* trigonal CaLi2S2 (#164): DD-RSH-CAM bandgap calculated with the DD-RSH-CAM functional 5.38 eV
* K2Sr8Te9 (R-3m): DD-RSH-CAM bandgap calculated with the DD-RSH-CAM functional 2.98 eV
* trigonal CLa2N2O2 (#164): DD-RSH-CAM bandgap calculated with the DD-RSH-CAM functional 6.09 eV
* monoclinic C18GeSi17 (#6): DD-RSH-CAM bandgap calculated with the DD-RSH-CAM functional 3.25 eV
* monoclinic AlBaGeN3 (#9): DD-RSH-CAM bandgap calculated with the DD-RSH-CAM functional 4.66 eV
* Na4MoO4Te (P-42m), against: GaAs: DD-RSH-CAM bandgap calculated with the DD-RSH-CAM functional 4.38 eV
* monoclinic CsLaO6Th2 (#12): DD-RSH-CAM bandgap calculated with the DD-RSH-CAM functional 5.38 eV
* monoclinic FMg10N13P4 (#8): DD-RSH-CAM bandgap calculated with the DD-RSH-CAM functional 4.92 eV
* monoclinic O6Se2Te (#14): DD-RSH-CAM bandgap calculated with the DD-RSH-CAM functional 3.80 eV
* CaGeN2 (I-42d): DD-RSH-CAM bandgap calculated with the DD-RSH-CAM functional 4.57 eV
* trigonal O2Pb (#164): DD-RSH-CAM bandgap calculated with the DD-RSH-CAM functional 1.98 eV; vs lab value: O2Pb (β, P42/mnm): optical gap 1.7 eV
* monoclinic Cs2H52Mg25 (#12): DD-RSH-CAM bandgap calculated with the DD-RSH-CAM functional 5.09 eV
* rhombohedral O6ScY3 (#148): DD-RSH-CAM bandgap calculated with the DD-RSH-CAM functional 7.57 eV
* SrB2S4 (R-3): DD-RSH-CAM bandgap calculated with the DD-RSH-CAM functional 4.90 eV
* SrCa(O2)2 (C2): DD-RSH-CAM bandgap calculated with the DD-RSH-CAM functional 7.73 eV
* orthorhombic Ag2Cs2STe (#51): DD-RSH-CAM bandgap calculated with the DD-RSH-CAM functional 2.32 eV
* tetragonal CsKLi4SSe2 (#129): DD-RSH-CAM bandgap calculated with the DD-RSH-CAM functional 4.45 eV
* OZn: DD-RSH-CAM bandgap calculated with the DD-RSH-CAM functional 3.94 eV; vs lab value: band gap 3.4 eV (0 K)
* triclinic Ca2HfO13Si3Y2 (#2): DD-RSH-CAM bandgap calculated with the DD-RSH-CAM functional 8.58 eV
* orthorhombic CaFNSr (#59): DD-RSH-CAM bandgap calculated with the DD-RSH-CAM functional 3.49 eV
* chalcopyrite AgGaS2 (#122): DD-RSH-CAM bandgap calculated with the DD-RSH-CAM functional 2.89 eV; vs lab value: band gap 2.6 eV (chalcopyrite, direct, approximate)
* monoclinic Cs8O12Pb7Sn (#6): DD-RSH-CAM bandgap calculated with the DD-RSH-CAM functional 4.27 eV
* Tl2SnB6O12 (R-3): DD-RSH-CAM bandgap calculated with the DD-RSH-CAM functional 7.31 eV
* orthorhombic CdMg2Te3 (#58): DD-RSH-CAM bandgap calculated with the DD-RSH-CAM functional 3.26 eV
* monoclinic BiO4Sc (#13): DD-RSH-CAM bandgap calculated with the DD-RSH-CAM functional 3.49 eV
* monoclinic Al2Se3 (#9): DD-RSH-CAM bandgap calculated with the DD-RSH-CAM functional 3.49 eV; vs lab value: band gap 3.1 eV